| crystal | symmetry | case | theory | remark | result | observed |
|---|---|---|---|---|---|---|
| molybdenum tetraboride (MoB4) | P63/mmc | - | r²SCAN | - | density 5.62 g/cm³; energy above competing phases 7 meV/atom; cohesive energy 6.34 eV/atom; states at Fermi level 0.11 per eV per atom | density 6.176 g/cm³ |
| rhombohedral Ba2BiSbO6 | - | - | r²SCAN | - | volume 15.7 Å³/atom | volume 15.66 Å³/atom (diffraction) |
| Lu5YN4 | R-3m | - | r²SCAN | - | formation energy -1.61 eV/atom | - |
| Ca3NdCu2Al2O10 | P21 | - | r²SCAN | - | bulk modulus 134 GPa | - |
| alpha-PbO2-type germanium(IV) oxide | - | temperature: 300, bands: hse06, carriers: electrons, doping: 19 | perturbation theory (r2SCAN) | - | electronic permittivity, as AMSET was given it 4.1 | - |
| ScGeAsO6 | P312 | - | r²SCAN | - | density 5.18 g/cm³; energy above competing phases 21 meV/atom; cohesive energy 5.32 eV/atom | - |
| Lu2Sc2C3 | I213 | - | HSE06 | - | calculated least direct gap 1.15 eV | - |
| Er2W3O12 | Ia-3d | - | PBE0 | 4f levels left out | calculated least direct gap 7.04 eV | - |